First-principles data

DFT-PBEsol run on Sc3AlN4 (R-3m) finished: computed minimum direct band gap = 1.459 eV
GW (G0W0@LDA) run on zirconium titanate (#115) finished: computed minimum direct band gap = 4.081 eV [observed: ZrTiO4 (alloy, Pbcn): band gap 3.65 eV (diffuse reflectance at room temperature)]